tetragonal K2CuCl4 in P4/mmm
functional: r2SCAN
remark: not the ground state; doubtful
effective mass of electrons: 1.60 m_0

hexagonal MgFBr in P6_3/mmc, +2.4% uniaxial deformation along [1-100], cell otherwise fixed
functional: r2SCAN
effective mass of electrons: 0.39 m_0

triclinic SnSeS in P1, ε_biax = +0.5% in the (001) plane
functional: r²SCAN+D3(BJ)
effective mass of electrons: 0.32 m_0

orthorhombic Sc5In2N7 in Immm
functional: PBEsol
effective mass of electrons: 0.32 m_0

monoclinic H4SnN2F2 in C2/m, [001]–[010] shear strain: +2.25%
functional: rev-vdW-DF2
effective mass of electrons: 0.41 m_0

rhombohedral Cs2In2Br3F3 in R3m
functional: LDA
effective mass of electrons: 0.59 m_0

orthorhombic GeSi2O6 in C222, under an applied pressure of 12 GPa
functional: r2SCAN
effective mass of electrons: 0.56 m_0

monoclinic WGePbO6 in P2, lattice fixed to that of ZrGePbO6
functional: PBE
effective mass of electrons: 1.39 m_0

HfTiZr2O8 in I-42m
functional: PBE
effective mass of electrons: 2.93 m_0

HgZn4Se4Te in Imm2, -1.2% biaxial strain in the (001) plane
functional: r2SCAN
effective mass of electrons: 0.09 m_0

tetragonal K2PtBr4 in P4/mmm, ε_biax = +2.4% in the (001) plane
functional: r2SCAN
effective mass of electrons: 0.79 m_0

CuH4VO4 in P-1
functional: r²SCAN+rVV10
remark: doubtful
effective mass of electrons: 8.96 m_0

orthorhombic ordered Zr0.5Ti0.5O2 in Cmmm, ε_biax = -1% in the (001) plane
functional: PBEsol
remark: doubtful
effective mass of electrons: 0.93 m_0

tetragonal Li4BaN2 in I4_1/amd
functional: PBEsol
effective mass of electrons: 0.30 m_0

18R-ZnS
functional: PBEsol
effective mass of electrons: 0.17 m_0
lab value: ZnS (F-43m): electron mass = 0.2 m_e (infrared cyclotron resonance in pulsed fields)

1T-HfSe2 in P-3m1, ε_biax = +3% in the (0001) plane
functional: LDA
remark: doubtful: the gap is so narrow that the bands may be inverted
effective mass of electrons: 0.51 m_0

MgCdSnGeO6 in R3
functional: PBEsol
effective mass of electrons: 0.23 m_0

trigonal Zn6S5Se in P3m1, ε_biax = -0.75% in the (0001) plane
functional: PBEsol
effective mass of electrons: 0.16 m_0

tetragonal AlB2P2As in I-4m2
functional: PBE
remark: doubtful
effective mass of electrons: 0.36 m_0

Al4PAs2Sb in Pm
functional: PBE
remark: doubtful
effective mass of electrons: 0.21 m_0

alpha-V2O5 in Pmmn, ε_biax = -1.5% in the (100) plane
functional: LDA
remark: doubtful: it relaxed to a cell whose proportions differ from the given one's by over 8%
effective mass of electrons: 2.13 m_0

orthorhombic Ba3Ti2SnO9 in Cmmm
functional: r²SCAN+rVV10
effective mass of electrons: 2.17 m_0

YGa2AlN4 in P-42m
functional: PBEsol
effective mass of electrons: 0.21 m_0

Bi3AsSe6, isolated sheet, uniaxially strained by +2.4% along a shortest lattice vector
functional: r2SCAN
effective mass of electrons: 0.14 m_0